First-principles data

With PBEsol, we obtain for orthorhombic Ga2Se3 in Imm2 a calculated smallest direct gap of 0.621 eV. In the lab, Ga2Se3 (α, sphalerite, F-43m) shows a smallest direct gap of 2.1 eV.
Calculations on Zn$_2$HgSeTe$_2$ in Imm2 with r2SCAN yield a density of 6.426 g/cm³, a mean distance to the nearest neighbour of 2.557 Å, a lattice constant a of 4.335 Å, a lattice constant b of 12.91 Å, a lattice constant c of 6.145 Å and a mean distance from the Hg site to its 4 nearest neighbours of 2.764 Å.
Calculations on Mo2S2SeTe in Cm (+2% biaxial strain in the (100) plane, other dimensions held) with PET-OMAD-S+D3(BJ) (machine-learned potential) yield a lowest optical phonon at the zone centre (negative if imaginary) of 127.1 cm⁻¹.
With GFN1-xTB (tight binding), we obtain for β-Sn in I41/amd a volume of 22.3 Å³ per atom. Measurements on it find a volume of 27.06 Å³/atom (298 K, diffraction).